First-principles data

## 2H-SiC, started as wurtzite
DFT (PBEsol) results
atomic volume: 10.5 A^3/atom
measured: volume = 10.34 Å³/atom (diffraction)

## InB₂AlP₄ (Amm2, #38), +2% uniaxial strain along [001]
HSE06@PBE results
theoretical minimum direct energy gap: 1.182 eV

## L12 PdCu3 (Pm-3m)
DFT (PBE) results
atomic volume: 12.9 A^3/atom
measured: volume = 12.56 Å³/atom (diffraction)

## cubic BaTiO₃ (Pm3̄m, #221), +1% biaxial strain in the (001) plane
PET-OMat-S (machine-learned potential) results
lowest optical-branch frequency at the BZ center (negative for an imaginary mode): -289.6 cm^-1

## gadolinium scandium telluride GdScTe₂ (R3̄m, #166), -1.6% uniaxial strain along [1-100]
DFT (PBE) results
remark: doubtful
N(E) within ~0.2 eV of EF: 0.995 states/eV per atom
spin polarization around the Fermi energy: -44.18 %

## WMoSe₂Te₂ (P3m1, #156), at 0.5 GPa
HSE06@PBE results
theoretical Eg: 0.95 eV

## Rb6ClBr5 (C2/m)
SevenNet-l3i5 (machine-learned potential) results
modulus of rigidity (Hill average): 6.68 GPa
E_VRH: 17.34 GPa
VRH Poisson's ratio: 0.297
longitudinal wave velocity of the polycrystalline aggregate: 2.533 km/s
transverse elastic wave velocity in the polycrystal: 1.360 km/s
Debye temperature (elastic): 136.6 K

## barium hafnium sulfide Ba₂Hf₇S₁₆ (R3̄, #148)
DFT (PBEsol) results
mh* (harmonic average over directions): 1.225 m0